Hf3Ge3N8 in R-3m by r²SCAN+D3(BJ) => calculated band gap 1.80 eV
27R-silicon carbide in R3m, -1.5% uniaxial strain along [1-100] by MEAM (force field) => V/N 10.3 Å^3/atom [experiment: unstrained SiC (27-layer polytype, R3m): volume 10.34 Å³/atom (diffraction)]
ScKTe2 in P-421m by DFT-HSE06 => frequency of the lowest Γ-point optical mode (negative values denote imaginary frequencies) -89.52 cm-1
corundum-type vanadium sesquioxide, -1.2% biaxial strain in the (10-10) plane by DFT-PBEsol => N(E) within ~0.2 eV of EF 0.329 states/eV per atom, spin polarization near the Fermi level 32.85 %, largest on-site spin moment 0.854 μB [experiment: unstrained V2O3 (R-3c): ordered moment 1.2 μB (for V)]
I4BrCl in P1 by HSE06+D3(BJ) => calculated band gap 2.36 eV
ScHfTaO6 in P42nm, +1.5% uniaxial strain along [100] by r²SCAN+D3(BJ) => mean electronic dielectric constant ε∞ 4.673, long-wavelength refractive index n∞ averaged over polarisation directions 2.162
Cd2SnO4 in Pbam, +1.5% uniaxial strain along [001] by DFT-r2SCAN => ΔE vs. the undeformed cell 1.864 meV per atom, axial stress under uniaxial loading (tensile positive) 3.106 GPa
ordered Mg0.5Zn1.5Cu in P6/mmm by DFT-HSE06 => N(E) within ~0.2 eV of EF 0.227 states/eV per atom